Simulation summary

compound & symmetry & experiment & method & mean atomic volume [Å3/atom] \\
\hline
Nb2ZrCN2 & I4/mmm & - & GGA-PBEsol & 11.2 \\
MnP-type chromium(III) phosphide & Pnma & volume = 12.47 Å³/atom (diffraction) & r²SCAN & 12.0 \\
ordered Zn0.5Cd0.5Te & I-42d & - & MACE-MPA-0 (machine-learned potential) & 33.1 \\
NiAs-type PtBi & P63/mmc & volume = 22.13 Å³/atom (diffraction) & rSCAN & 23.1 \\